Crystal, Space group, System, experiment, Method, Directionally averaged lattice contribution to the thermal conductivity at 300 K (MLFF + BTE) [W/(m K)], "κph at 300 K along the most thermally conductive direction, from the BTE using a machine learning potential (MLP) [W/(m K)]", "Phonon thermal conductivity κph in the direction where it is lowest, from the Boltzmann equation with an ML potential at 300 K [W/(m K)]", "κph anisotropy ratio (max/min, 300 K, MLFF + BTE)", Average lattice thermal conductivity without isotope scattering at 300 K from the Boltzmann transport equation with a machine-learned interatomic potential [W/(m K)], Mean frequency-normalised phonon linewidth at 300 K from MLIP-based Boltzmann transport [%]
FeSe2, Pa-3, temperature: 300, "FeSe2 (Pnnm): thermal conductivity 7.96 W/(m K) (polycrystal, 99.7% dense, 300 K, less the electrons' part, laser flash)", "Boltzmann equation in PET-MAD, on a structure that the potential relaxed and DFT didn't", 23.22, 23.22, 23.22, 1.00, 28.09, 0.2
Ba2BiI, R-3m, temperature: 300, -, "Boltzmann equation in PET-MAD, on a structure that the potential relaxed and DFT didn't", 0.77, 0.88, 0.55, 1.60, 0.77, 3.7
BaTe2, I4/mcm, temperature: 300, -, Boltzmann equation in PET-MAD (on a structure that the potential relaxed and DFT didn't), 1.60, 1.70, 1.50, 1.10, 1.60, 2.4
BLiO2, P2_1/c, temperature: 300, -, "Boltzmann equation in PET-MAD, on a structure that the potential relaxed and DFT didn't", 8.23, 11.72, 3.83, 3.06, 8.42, 2.8